DFT results

crystal	space group	system	method	remark	result	observed
Ru2Mn	No. 164	cell parameters taken from Fe2Mn	DFT-r2SCAN	doubtful	orbital moment of the most magnetic element 0.039 μB	-
Sr2CuWO6	No. 12	-	DFT-r2SCAN	-	volume 12.6 Å³/atom	Sr2CuWO6 (I4/m): volume 12.32 Å³/atom (diffraction)
Mg2ZnCdO4	P1	Cm order	SCAN	-	calculated band gap 2.07 eV	-
L10 AuCu	P4/mmm	+1.6% uniaxial strain along [110], other dimensions held	DFT-HSE06	-	density of states within about 0.2 eV of the Fermi level 0.246 states/eV per atom	-
CrCu2Pd	No. 225	-	PET-OMat-S (machine-learned potential)	not the ground state	energy of formation 0.13 eV/atom	-
In3Al3As4Bi2	Cm	-	DFT-r2SCAN	-	calculated band gap 0.00 eV	-
VSCl	C2/m	-	DFT-r2SCAN	doubtful: the average over energy may be far from the value at the Fermi level itself, and can even change the other way	density of states within about 0.2 eV of the Fermi level 0.543 states/eV per atom	-
InPt5Pd2	No. 139	-	MACE-MPA-0 (machine-learned potential)	-	bulk modulus 192 GPa	-
GaBiSe4	No. 65	-	SCAN+rVV10	doubtful: it relaxed to a cell whose proportions differ from the given one's by over 8%	density of states within about 0.2 eV of the Fermi level 0.696 states/eV per atom	-
Cd5Mg2Te7	No. 160	-0.8% strain applied along the [0001] axis	DFT-r2SCAN	-	calculated smallest direct gap 1.516 eV	-
IrPt5	No. 12	at 12 GPa	DFT-r2SCAN	-	volume 14.5 Å³/atom	-
MgSc2SnO6	No. 164	-	evGW0@r²SCAN	-	onset of strong absorption (10 per μm) 5.635 eV; reflectance at 589 nm 10.05 %; refractive index at 589 nm 1.928; extinction coefficient at 589 nm 0.000; refractive index at 193 nm 2.216; extinction coefficient at 193 nm 0.314	-
GeHfO3	No. 160	-	DFT-r2SCAN	-	calculated band gap 4.03 eV	-
Rb4CuAu3O8	No. 8	at 1 GPa	DFT-HSE06	-	lattice constant a 9.230 Å; lattice constant b 11.72 Å; lattice constant c 6.539 Å; density 5.644 g/cm³; mean distance to the nearest neighbour 2.138 Å; shortest distance from Rb to its first shell of neighbours 2.769 Å	-
Pt6GeSi2	No. 63	-	AM05	doubtful: it includes the strain energy of another functional's geometry	energy of formation -0.56 eV/atom	-
Fe8Cd	I4/mmm	-	PBEsol+DMFT	-	calculated band gap 0.00 eV	-
Ca2CuF8	No. 12	ε_biax = +1% in the (010) plane	AM05	-	largest spin moment on one atom 0.000 μB	-
CoCu	Pm-3m	-	SevenNet-l3i5 (machine-learned potential)	-	elastic constant C11 91.13 GPa; elastic constant C12 164.7 GPa; elastic constant C44 101.4 GPa	-
SiO2	No. 4	[100]–[010] shear strain: +4.5%	DFT-PBEsol	-	hole mass (harmonic mean over directions) 2.319 m_e; energy relative to the unstrained cell 2.239 meV/atom; shear stress 1.032 GPa	-
Sc5AsS4	No. 71	-	DFT-r2SCAN	-	density of states within about 0.2 eV of the Fermi level 0.460 states/eV per atom; shear modulus (Hill average) 60.04 GPa; Young's modulus (Hill average) 150.6 GPa; Poisson's ratio (Hill average) 0.254; longitudinal speed of sound in a polycrystal 6.841 km/s; transverse speed of sound in a polycrystal 3.927 km/s	-
Hf2SnS5Te	No. 156	(0001) in-plane biaxial strain of +4.5%, no out-of-plane cell relaxation	DFT (LDA)	-	density of states within about 0.2 eV of the Fermi level 0.096 states/eV per atom	-
Ga4N2PAs	No. 156	P3m1 chemical order, 40% hetero-pairs	DFT-HSE06	-	calculated band gap 0.00 eV	-
TaMn2In	No. 123	-	v2-sregTM	-	density of states within about 0.2 eV of the Fermi level 0.559 states/eV per atom; mean Fermi velocity 1.947 10⁵ m/s; spin polarisation near the Fermi level -55.32 %; largest spin moment on one atom 1.193 μB	-
Sc3Sb2Te	No. 12	Immm-type ordering	LAK	-	calculated band gap 0.00 eV	-